Calculated properties

formula; symmetry; case; method; remark; result; lab value
zinc-blende ZnO; -; -1.5% biaxial strain in the (111) plane; DFT-r2SCAN; doubtful; wavenumber of the lowest-lying optical phonon at the Brillouin zone centre (negative if imaginary) 406.5 1/cm; -
cubic CdTe; -; -; PW91; -; cell volume per atom 36.3 Å³ per atom; volume = 34.01 Å³/atom (diffraction)
Ge2SiN4; I-42d; -1.5% biaxial strain in the (100) plane; DFT (LDA); -; cell volume per atom 10.2 Å³ per atom; -
HfZrSnGeO8; Pm; -1% uniaxial strain along [001]; PET-OMat-S (machine-learned potential); -; "elastic strain energy 0.555 meV atom⁻¹; longitudinal stress in uniaxial tension (+) or compression (−) -1.454 GPa"; -
V2HfMoSe8; Cmmm; -; DFT (LDA); doubtful: it includes the strain energy of another functional's geometry; ΔE_f -0.59 eV atom⁻¹; -
WSnSi; Cmcm; -; MACE-MPA-0 (machine-learned potential); -; "Voigt–Reuss–Hill shear modulus 100.5 GPa; modulus of elasticity (Hill average) 251.4 GPa; ν_VRH 0.250; isotropic aggregate V_P 5.186 km/s; isotropic aggregate V_S 2.993 km/s; elastic-constant Debye temperature T_D 390.1 K"; -
InGa5N6; Cm; +3% uniaxial strain along [001], other dimensions held; DFT (LDA); -; "directional harmonic mean hole mass ⟨1/m_h*⟩⁻¹ 0.405 m_0; elastic strain energy 11.63 meV atom⁻¹; longitudinal stress in uniaxial tension (+) or compression (−) 10.32 GPa"; -
HfZr2TiO8; Pm; -0.75% biaxial strain in the (100) plane; DFT-PBEsol; -; "elastic strain energy 1.639 meV atom⁻¹; mean in-plane stress σ_∥ (positive = tensile) -2.788 GPa"; -
γ-TiAl; -; -; DFT (LDA); -; "mean density of states in a window of roughly ±0.2 eV centred on E_F 0.854 states/eV per atom; average v_F 3.862 10⁵ m/s; energy relative to the P-6m2 phase -175.1 meV atom⁻¹"; -
Pd4Ni3; R-3m; -; MACE-MPA-0 (machine-learned potential); -; wavenumber of the lowest-lying optical phonon at the Brillouin zone centre (negative if imaginary) 47.53 1/cm; -
Sn2BiNbO6; P4/mmm; -; optB86b-vdW; -; mean density of states in a window of roughly ±0.2 eV centred on E_F 0.237 states/eV per atom; -
Cd2SSe; R-3m; -1.6% biaxial strain in the (0001) plane; DFT-PBE; -; lattice strain perpendicular to the (0001) planes 1.429 %; -